[PET-MAD-S 1.6 (machine-learned potential)] GaN, under biaxial strain of +1% in the (0001) plane: atomic volume = 12 Å^3/atom; vs experimental value: unstrained GaN (P63mc): volume 11.52 Å³/atom (diffraction)
[DFT (LDA)] Si7Ge [P-43m, No. 215]: atomic volume = 20 Å^3/atom
[MACE-MPA-0 (machine-learned potential)] Fe4CoPdNi2 [P4/mmm] (remark: doubtful: it relaxed to a cell whose proportions differ from the given one's by over 8%): atomic volume = 12 Å^3/atom
[DFT-PBE] antiperovskite Sr3SnO [Pm-3m]: atomic volume = 28 Å^3/atom
[PET-OMAD-S+D3(BJ) (machine-learned potential)] cristobalite-type BPO4 [I-4, No. 82]: atomic volume = 10 Å^3/atom; vs experimental value: volume 10.38 Å³/atom (diffraction)
[DFT-PBEsol] Ni2GeSi [Pmc2_1, No. 26], under biaxial strain of -1.2% in the (001) plane: atomic volume = 12 Å^3/atom
[AM05] GaH2F [P4/mmm, No. 123]: atomic volume = 12 Å^3/atom
[DFT-PBEsol] Ti2ZrSr3O9 [P-3m1, No. 164], under biaxial strain of +1.5% in the (11-20) plane: atomic volume = 13 Å^3/atom
[DFT (r2SCAN)] In3P2As [P3m1, No. 156]: atomic volume = 27 Å^3/atom
[rev-vdW-DF2] ilmenite SnCdO3: atomic volume = 13 Å^3/atom
[DFT-PBEsol] SnSiO4 [Pc, No. 7]: atomic volume = 17 Å^3/atom
[DFT-PBE] MgSc2N2F2 [F-43m]: atomic volume = 13 Å^3/atom
[PET-MAD-S 1.6 (machine-learned potential)] monoclinic ZrO2 [P2_1/c, No. 14]: atomic volume = 12 Å^3/atom; vs experimental value: volume 11.88 Å³/atom (diffraction)
[PET-OMAD-S+D3(BJ) (machine-learned potential)] Ge2S3Se [P3m1, No. 156]: atomic volume = 19 Å^3/atom
[PET-OMat-S (machine-learned potential)] Si5C3 [P-43m]: atomic volume = 13 Å^3/atom
[DFT-PBEsol] PtPdGeSi [Pmn21]: atomic volume = 15 Å^3/atom